Simulation summary

[r2SCAN meta-GGA] MgPbSn2Te4 in P2/m, +1.5% biaxial strain in the (001) plane: lattice constant a = 7.834 Å, lattice parameter b = 4.546 Å, cell parameter along the c axis = 7.684 Å, theoretical density = 6.318 g/cm3, mean NN distance = 3.130 Å, minimum distance from Pb to its nearest neighbors = 3.208 Å
[rVV10] Mo3S3Se2Te in Cm, monoclinic, (001) biaxial strain, ε = -0.75%: lowest optical-branch frequency at the BZ center (negative for an imaginary mode) = 92.06 1/cm
[r2SCAN meta-GGA] TiZnGe in P-6m2, hexagonal: ΔHf = -0.22 eV per atom
[HSE06 hybrid DFT] ordered In0.75Ga0.25As0.5P0.5 in Pmm2, orthorhombic: average distance from As to its 4 nearest neighbors = 2.584 Å
[SG4] BaInN in P4/nmm, tetragonal: volume per atom = 23.0 Å³ per atom
[HSE06 hybrid DFT] Rh10SnPb in C2/m, monoclinic: calculated E_gap = 0.00 eV
[r2SCAN meta-GGA] ordered BeZnSe0.5Te1.5 in Cm, monoclinic (remark: without LO-TO splitting): maximum zone-center phonon frequency (no LO-TO splitting) = 486 1/cm
[r2SCAN+rVV10] Ti3Ru in Immm: DOS within ~0.2 eV of EF = 0.998 states/eV per atom, average Fermi velocity = 2.773 10⁵ m/s
[SevenNet-0 (machine-learned potential)] LaN in I-43m, cubic: volume per atom = 28.0 Å³ per atom; vs expt.: LaN (Fm-3m): volume 18.30 Å³/atom (diffraction)
[GGA-PBEsol] Pd10CoNi in I4/mmm, tetragonal: DOS within ~0.4 eV of EF = 1.488 states/eV per atom, degree of spin polarisation around EF = -28.80 %, GH = 71.86 GPa, Young's modulus E in the Hill approximation = 193.1 GPa, elastic stiffness constant C11 = 264.5 GPa, elastic stiffness constant C12 = 179.0 GPa
[GGA-PBEsol] Ag2Cd2I3Cl3 in Cm (remark: doubtful): average electronic part of the relative permittivity = 4.933, static refractive index n(0) averaged over directions = 2.221
[HSE06+D3(BJ)] 4H-SnS2, (0001) biaxial strain, ε∥ = +2%, ε⊥ = 0: calculated E_gap = 2.07 eV; vs expt.: unstrained SnS2 (4-layer polytype, P63mc): band gap 2.22 eV (optical absorption)
[r2SCAN meta-GGA] GeHfO3 in P21/m, monoclinic: theoretical density = 7.351 g/cm3, mean NN distance = 2.065 Å, lattice constant a = 5.426 Å, lattice parameter b = 3.332 Å, cell parameter along the c axis = 7.810 Å, angle β between the conventional lattice vectors a and c = 106.8 degrees
[GGA-PBEsol] ordered In0.75Al0.25Sb0.75As0.25 in Pmm2, orthorhombic: ΔHf = -0.11 eV per atom
[MACE-MPA-0 (machine-learned potential)] Na2CdHfSe2Te2 in Fmm2, orthorhombic: ΔHf = -0.85 eV per atom
[PET-OMat-S (machine-learned potential)] monoclinic Cu2GeS3, (010) biaxial strain, ε = +1.5%: lowest optical-branch frequency at the BZ center (negative for an imaginary mode) = 59.74 1/cm
[TM] B33 NiTi, (001) biaxial strain, ε = -1%: volume per atom = 13.3 Å³ per atom; vs expt.: unstrained NiTi (P21/m): volume 13.70 Å³/atom (diffraction)
[r2SCAN+D3(BJ)] SrMg4Sc in F-43m, cubic, uniaxial strain ∥ [110]: +0.8%: volume per atom = 26.5 Å³ per atom
[rVV10] PdO2 in R-3m, rhombohedral: lowest optical-branch frequency at the BZ center (negative for an imaginary mode) = 455.8 1/cm
[GGA-PBEsol] SrRhGe3 in I4mm, tetragonal, under 5 GPa: DOS within ~0.2 eV of EF = 0.331 states/eV per atom
[GGA-PBEsol] YScCSe in P63mc, hexagonal: ΔHf = -1.21 eV per atom
[DD-RSH-CAM] CaNiF6 in R-3, rhombohedral: calculated minimum direct energy gap = 8.265 eV
[SCAN+rVV10] Rb4RuO4 in C2/m, monoclinic, applied [100]–[010] shear of +3.38% (remark: doubtful: differences from other cells or methods may come from unequal k-meshes, smearings or other settings): calculated E_gap = 0.69 eV
[GGA-PBEsol] NaBeP in P4/nmm: average electronic part of the relative permittivity = 7.532, static refractive index n(0) averaged over directions = 2.744
[SCAN+rVV10] Te4Sb3AsI4 in Cm, monoclinic: volume per atom = 36.3 Å³ per atom
[r2SCAN meta-GGA] Ba2AlNbO6 in Fm-3m, cubic (remark: doubtful): harmonic mean of the directional hole effective masses = 1.238 m0
[r2SCAN+SOC] SrZn5 in P6/mmm, hexagonal: volume per atom = 18.2 Å³ per atom; vs expt.: SrZn5 (Pnma): volume 19.59 Å³/atom (diffraction)
[r2SCAN meta-GGA] BeMg3O4 in I-42m, tetragonal: conduction-band effective mass = 0.38 m0
[r2SCAN meta-GGA] Pd2AuZn3 in P4/mmm, tetragonal, (001) biaxial strain, ε = +0.5% (remark: without LO-TO splitting): maximum zone-center phonon frequency (no LO-TO splitting) = 195 1/cm
[r2SCAN+rVV10] BaMgOPo in P63mc, hexagonal: conduction-band effective mass = 0.20 m0
[r2SCAN meta-GGA] half-Heusler LiZnAs in F-43m, cubic: theoretical density = 4.748 g/cm3, mean NN distance = 2.557 Å, lattice constant a = 5.906 Å, average distance from Zn to its 4 nearest neighbors = 2.557 Å; vs expt.: density 4.58 g/cm³ (zincblende), a = 5.91 Å (C1)
[r2SCAN meta-GGA] PtS in P42/m, tetragonal, uniaxial strain ∥ [110]: -1.5%: strain energy per atom = 1.914 meV/atom, uniaxial stress (tension positive) = -2.356 GPa